First-principles data

SevenNet-l3i5 (machine-learned potential) run on EuLiSF (space group P4/nmm) finished: C44 = 32.22 GPa, Poisson's ratio from the Hill-averaged bulk and shear moduli = 0.277, longitudinal acoustic velocity (polycrystalline average) = 4.373 km/s, transverse acoustic velocity v_T in polycrystalline form = 2.429 km/s, Debye temperature from elastic constants = 310.7 K
DFT-HSE06 run on CaBeZn2S4 (space group P3m1) finished: ΔE_f = -1.15 eV atom⁻¹
mBEEF run on NaAlS2 (space group R-3m) finished: ΔE_f = -1.34 eV atom⁻¹
DFT-HSE06 run on Ge13C (space group I-4m2), +2% biaxial (001) strain at constant perpendicular cell length finished: computed bandgap energy = 0.00 eV
DFT-r2SCAN run on TaW3 (space group Immm) finished: density of states N(E) averaged over approximately E_F ± 0.2 eV = 0.349 states/eV per atom, average band velocity magnitude at E_F = 7.899 10⁵ m/s
GFN1-xTB (tight binding) run on Ga3AlNAs3 (space group Pmm2) finished: V/N = 20.2 Å³ per atom
DFT-r2SCAN run on Mg2Ge2P3Sb (space group C2) finished: ΔE_f = -0.31 eV atom⁻¹
DFT-r2SCAN run on BaAgGa (space group P4/nmm) finished: electron-phonon resistivity at 300 K = 71.9 uOhm cm
DFT-PBEsol run on HgScOSe (space group C2/m) finished: effective mass of electrons = 0.97 m_0
r2SCAN+D3(BJ) run on Ba4Cl3FAt4 (space group I-42m) finished: ΔE_f = -2.73 eV atom⁻¹
DFT-HSE06 run on InGa4As5 (space group R3m) finished: computed minimum direct band gap = 0.818 eV [experiment: Ga0.8In0.2As (alloy, F-43m): band gap 1.13 eV (film, 300 K, direct, epitaxial single crystal on (100) GaAs, n = 1e17 to 1e18 cm-3, electroreflectance)]
DFT (LDA) run on NaHSe (space group Amm2) finished: effective mass of electrons = 0.34 m_0
HISS run on Cd5MgS4Se2 (space group P-3m1) finished: computed minimum direct band gap = 1.454 eV
MACE-MPA-0 (machine-learned potential) run on Al2Zr2O7 (space group Fd-3m) finished: minimum optical phonon frequency ω_min at the Γ point (imaginary modes negative) = -299.0 1/cm
DFT-r2SCAN run on K2CaCdBiSb (space group I2_12_12_1) finished: minimum optical phonon frequency ω_min at the Γ point (imaginary modes negative) = 48.56 1/cm
PBEsol+D3 run on CsKNa2Te2 (space group P4mm) (remark: doubtful: it includes the strain energy of another functional's geometry) finished: ΔE_f = -1.09 eV atom⁻¹
DFT-PBEsol run on NbPt2 (space group Immm), [010] axis strained uniaxially by +1% finished: V/N = 15.6 Å³ per atom [experiment: unstrained NbPt2 (Immm): volume 15.60 Å³/atom (diffraction)]
SevenNet-0 (machine-learned potential) run on ScSe (space group P-6m2) finished: ΔE_f = -1.56 eV atom⁻¹
MACE-MPA-0+D3(BJ) (machine-learned potential) run on Ga3NP2 (space group Imm2), +1.6% biaxial strain in the (001) plane, other dimensions held finished: elastic strain energy = 4.687 meV per atom, average in-plane stress (tensile positive) = 2.707 GPa
DFT-r2SCAN run on Ti2TaAl3 (space group Cmmm) finished: D_calc = 6.127 g/cm^3, average nearest-neighbour interatomic distance = 2.805 angstrom, unit-cell edge length a = 3.984 angstrom, b-axis length = 11.91 angstrom, unit-cell parameter c = 4.087 angstrom, ⟨d_NN⟩ (Ta site, 12-fold coordination) = 2.838 angstrom
DFT-HSE06 run on LiAgAl2Te4 (space group I-42m) finished: D_calc = 4.680 g/cm^3, average nearest-neighbour interatomic distance = 2.671 angstrom, unit-cell edge length a = 6.050 angstrom, unit-cell parameter c = 13.17 angstrom, mean Te–neighbor distance (4 nearest neighbors) = 2.700 angstrom
DFT-r2SCAN run on Pb3SeTe2 (space group P-3m1) (remark: without LO-TO splitting) finished: ω_max(Γ) = 131 1/cm
DFT-HSE06 run on La6Sc2SO (space group Fm-3m) finished: transverse acoustic velocity v_T in polycrystalline form = 2.285 km/s, Debye temperature from elastic constants = 242.0 K
PET-OMat-S (machine-learned potential) run on MgO2 (space group Pa-3), -3% biaxial strain in the (001) plane finished: mean phonon thermal conductivity κ_ph at a temperature of 300 K = 31.64 W/m-K, Tr(κ_L)/3 at room temperature with zero isotopic mass variance = 33.12 W/m-K